DFT results

Calculations on tetragonal NbZrCN (space group P4mm) (uniaxial strain ε = -3% along [001]) with PW91 yield a calculated E_g of 0.00 eV.
With PBE+D3(BJ), we obtain for trigonal PtVSSe3 (space group P3m1) (strained +1.5% in shear between [1-100] and [0001]) a calculated E_g of 0.00 eV.
With PBE+D3(BJ), we obtain for cubic SnBi (space group Fm-3m) (uniaxial strain ε = -1% along [110]) a calculated E_g of 0.00 eV.
Calculations on Cs2AgYCl6 (space group Fm-3m) with HSE06@PBE yield a calculated E_g of 5.48 eV.
Calculations on monoclinic Ge2Si (space group C2/m) (+1% isotropic strain within the (001) plane) with B3PW91 yield a calculated E_g of 1.30 eV.
With PBE+D3(BJ), we obtain for trigonal MgGeN2 (space group P3m1) (-0.5% isotropic strain within the (0001) plane) a calculated E_g of 0.21 eV. Measurements on MgGeN2 (Pna21) find a band gap of 4.28 eV (film, optical transmittance).
With DFT (LDA), we obtain for cubic HgI (space group Pm-3m) a calculated E_g of 0.00 eV. Measurements on HgI (I4/mmm) find a band gap of 2.37 eV (at 300 K, by optical absorption, on a single crystal).
With PW91, we obtain for tetragonal Al2InScN4 (space group I-4) (+1% isotropic strain within the (001) plane) a calculated E_g of 2.40 eV.
With HSE06@PBE, we obtain for palmierite-type Nb2Ba3O8 (space group R-3m) (uniaxial strain ε = +4.5% along [1-100]) a calculated E_g of 6.05 eV.
Calculations on orthorhombic Na2S3 (space group Cmc21) with DFT-PBE yield a calculated E_g of 1.09 eV.
Calculations on orthorhombic TiZrHfN3 (space group Imm2) (-1.6% isotropic strain within the (001) plane) with DFT (LDA) yield a calculated E_g of 0.00 eV.
Calculations on tetragonal Cu2Mg3O4Cl2 (space group I4/mmm) (P = 6 GPa) with DFT (LDA) yield a calculated E_g of 0.00 eV.
Calculations on CaSnO3 (space group R-3) with DFT-PBEsol yield a calculated E_g of 2.84 eV. In experiments on CaSnO3 (R-3), the band gap is 4.4 eV (powder, optical absorption).
With DFT-PBE, we obtain for rhombohedral Sn2Pd2Cu3Ag (space group R3m) (lattice fixed to that of AgCu3Ni2Sn2) a calculated E_g of 0.00 eV.
With hybrid DFT (HSE06), we obtain for a 2D sheet of GeCrTe3 (remark: doubtful: the step to a band edge, which was taken from another method's bands, may not hold here) a calculated E_g of 0.88 eV.
Calculations on orthorhombic VTa2Si6 (space group C222) (-3% isotropic strain within the (001) plane) with DFT (LDA) yield a calculated E_g of 0.00 eV.
With HSE06@PBE, we obtain for orthorhombic AlIn4P5 (space group Imm2) (-1.6% isotropic strain within the (100) plane) a calculated E_g of 1.63 eV. In the lab, Al0.2In0.8P (P63mc) shows a band gap of 1.8 eV (nanostructure, 300 K, broad cathodoluminescence peak assigned to the shell).
With PBE0, we obtain for tetragonal FeNaKF4 (space group I4mm) (P = 9 GPa) a calculated E_g of 4.34 eV.
Calculations on rhombohedral NbTaLi2O6 (space group R-3) with HSE06@PBE yield a calculated E_g of 4.83 eV.
Calculations on cubic Hf2LaKO6 (space group Fm-3m) (P = 12 GPa) with WC yield a calculated E_g of 3.12 eV.
With DFT-PBE, we obtain for Mg2CdWTe6 (space group Pmmn) a calculated E_g of 0.00 eV.
Calculations on monoclinic In4As3Sb (space group Cm) with SCAN yield a calculated E_g of 0.00 eV.
With HSE06@PBE, we obtain for a 2D sheet of SnSeS (biaxially strained in plane by +1.5%) a calculated E_g of 1.67 eV.
With DFT (LDA), we obtain for trigonal Se (space group P3221) (-1.2% isotropic strain within the (0001) plane) (remark: doubtful: the gap is so narrow that the bands may be crossed or inverted) a calculated E_g of 0.08 eV. As measured, unstrained Se (hexagonal selenium, P3121) has a band gap of 1.8 eV (quoted experimental value).
Calculations on monoclinic In3SbSe3Te3 (space group Cm) (lattice fixed to that of Bi3SbSe3Te3) with DFT-PBE yield a calculated E_g of 0.32 eV.
With DFT-PBE, we obtain for tetragonal NbW7 (space group P-4m2) (uniaxial strain ε = +0.8% along [100]) a calculated E_g of 0.00 eV.
Calculations on orthorhombic ZrSi2O6 (space group C222) (+2% strain along [100], no Poisson relaxation) with HSE06@PBE yield a calculated E_g of 6.68 eV.
With DFT-PBEsol, we obtain for rhombohedral CdCs2Se2O6 (space group R-3m) a calculated E_g of 3.99 eV.
With PW91, we obtain for tetragonal Cu9NiPt2 (space group P4/mmm) (-3% isotropic strain within the (110) plane) a calculated E_g of 0.00 eV.
With HSEsol, we obtain for trigonal Zr2GeO6 (space group P-3m1) a calculated E_g of 3.60 eV.
With HSE06@PBE, we obtain for Ga3AlP4 (space group Amm2) (at 1.5 GPa) a calculated E_g of 2.24 eV.
With DFT-PBEsol, we obtain for tetragonal TiZrPb2O6 (space group I4/m) (+0.8% isotropic strain within the (001) plane) a calculated E_g of 2.03 eV.